First-principles data

crystal  symmetry  case  method  remark  result  experiment
BaTeF6  Fm-3m  -  r2SCAN  -  hole eff. mass (directional harmonic avg.) 1.058 mₑ  -
Na2FrAsS4  I-42m  -  PBEsol  -  single-crystal elastic constant C13 13.46 GPa; single-crystal elastic constant C33 28.20 GPa; single-crystal elastic constant C44 5.80 GPa; Poisson's ratio νH in the Hill approximation 0.329; aggregate compressional wave velocity VP 3.169 km s⁻¹; polycrystalline transverse sound velocity 1.601 km s⁻¹  -
Cs4RbAgO2Te  P4/mmm  -  GAM  doubtful  static dielectric constant 10.3  -
Al2Ni  P-3m1  -  r2SCAN  -  average DOS within approximately ±0.2 eV of the Fermi level 0.368 states/eV per atom; Fermi-surface average of vF 6.615 10⁵ m/s; polarization-averaged intraband plasma energy 6.377 eV; bare in-plane plasma frequency ωp,ab 6.328 eV; c-axis Drude plasma frequency 6.474 eV; directionally averaged resistivity–mean free path product 9.727 10⁻¹⁶ Ω m²  -
KCsAsH  P3m1  -  B1WC  -  computed Eg^dir 2.040 eV  -
Sn2Al3RuY3  P-62m  -  MACE-MPA-0 (machine-learned potential)  without LO-TO splitting  highest Γ-point phonon frequency 313 cm-1  -
TiSc4O8  C2/m  biaxially strained by -0.75% in the (010) plane  r2SCAN  -  mean atomic volume 12.0 Å³ per atom  -
IrRbS2  R-3m  -  r2SCAN  -  ΔHf -0.84 eV per atom  -
GaAl5Co2Ti4  I4/mmm  -  HSE06  -  net magnetic moment μ 0.13 μ_B/atom  -
Al7InN5As3  Pm  -  HSE06  doubtful: the gap is so narrow that the bands may be inverted  hole eff. mass (directional harmonic avg.) 0.358 mₑ  -
Al2CdTe4  P-42m  -  PET-MAD-S 1.6 (machine-learned potential)  -  G_VRH 16.54 GPa; modulus of elasticity (Hill average) 42.48 GPa; single-crystal elastic constant C11 49.59 GPa; single-crystal elastic constant C12 32.28 GPa; single-crystal elastic constant C13 23.57 GPa; single-crystal elastic constant C33 41.60 GPa  -
Pd2B  P63/mmc  -  AM05  -  mean atomic volume 12.0 Å³ per atom  Pd2B (Pnnm): volume 12.47 Å³/atom (diffraction)